Computed values

* MgTe (space group P6422): r2SCAN+rVV10 (remark: without LO-TO splitting) highest phonon wavenumber at q = 0 (without LO–TO splitting) 302 cm⁻¹
* MgAl₂SiAs₄ (space group I-42m): DFT-HSE06 computed smallest valence-to-conduction band separation at the same k-point 1.99 eV
* Ge₂Te₃ (space group C2): DD-r2SCANH with spin-orbit coupling difference between the lowest direct and fundamental band gaps (E_dir − E_g) in DD-r2SCANH 0.12 eV
* Ir3Sn3Ge4 (space group Im-3m): DFT-r2SCAN mass density 11.07 g cm⁻³, energy relative to the most stable decomposition products 28 meV/atom, E_coh 4.89 eV atom⁻¹, DOS(E_F) 0.16 per eV per atom
* Tc₂CuIn₈ (space group P4/mmm): isotropic Eliashberg theory in PBEsol superconducting T_c within the isotropic approximation to Eliashberg theory 0.6 K
* Li₂Ti₃Fe₂Co₂Ge₃ (space group Imm2): r2SCAN+rVV10 ΔH_f -0.4 eV atom⁻¹
* Cd2AsP (space group P212121), temperature: 300: Boltzmann equation in r2SCAN+rVV10 directionally averaged lattice thermal conductivity κ_L at room temperature from the r2SCAN phonon BTE 1.64 W/mK, worst-direction phonon thermal conductivity k_ph at room temperature (Boltzmann transport, r2SCAN) 1.47 W/mK, max-to-min anisotropy ratio of the phonon thermal conductivity at room temperature from r²SCAN BTE calculations 1.23, mean fractional phonon linewidth at room temperature from r²SCAN Boltzmann transport calculations 2.63 %, off-diagonal share of the lattice thermal conductivity at room temperature from r2SCAN Boltzmann transport 7.44 %
* Nb₅C₄O (space group R-3m): DFT-r2SCAN ΔH_f -0.9 eV atom⁻¹
* PdSnS4 (space group R-3m), (0001) surface: r2SCAN+rVV10 E_surf 0.2 J m-2
* DyLu₃Hg₄ (space group Im-3m): the free ion's multiplets 300 K effective moment of the f-block ion in the free-ion limit 10.6 μB
* RhSiSe (space group P21/c): r2SCAN+rVV10 mass density 6.84 g cm⁻³, energy relative to the most stable decomposition products 12 meV/atom, E_coh 5.12 eV atom⁻¹
* Cs2NaAs3O9 (space group P21/c): DFT-r2SCAN mass density 4.03 g cm⁻³, energy relative to the most stable decomposition products 23 meV/atom, E_coh 4.08 eV atom⁻¹
* K₃W₂Cl₉ (space group P6₃/m): r2SCAN+U+rVV10 computed band gap E_g 3.8 eV
* Ti₁₆O₃₁ (space group Cm): PBEsol+U (remark: without LO-TO splitting) highest phonon wavenumber at q = 0 (without LO–TO splitting) 861 cm⁻¹
* loellingite FeAs₂(0 1 0) surface, spin polarization neglected: DFT-r2SCAN E_surf 1.4 J m-2
* Ta₉Ir₈AuGa₂Si₇ (space group I-4m2): DFT-r2SCAN modulus of rigidity 89 GPa, elastic modulus (E) 235 GPa
* Nb₃InN (space group Pm-3m): DFT-PBEsol mass density 8.69 g cm⁻³, energy relative to the most stable decomposition products 137 meV/atom, DOS(E_F) 1.32 per eV per atom
* NiCr₂O₇(1 0 -1) surface (space group P2₁): r2SCAN+U E_surf 0.4 J m-2
* CdZnSb₃As(1 0 0) surface (space group P2₁/c): DFT-r2SCAN ionization potential 4.5 eV
* ThSiO₄ (space group I4₁/a): DFT-HSE06 computed smallest valence-to-conduction band separation at the same k-point 6.84 eV
* Li₂CaSi₄S₄ (space group P-3m1): HSEsol ΔH_f -1.0 eV atom⁻¹
* Na2AuAs (space group Cmcm): r2SCAN+rVV10 ΔH_f -0.6 eV atom⁻¹
* Fe₂WO₆ (space group P4₂/mnm): r2SCAN+U volume 11 A^3/atom; vs experimental value: Fe2WO6 (Pbcn): volume = 10.59 Å³/atom (diffraction)
* Bi₁₂WMo₃Te₂O₃₆ (space group P1): DFT-r2SCAN modulus of rigidity 55 GPa, elastic modulus (E) 131 GPa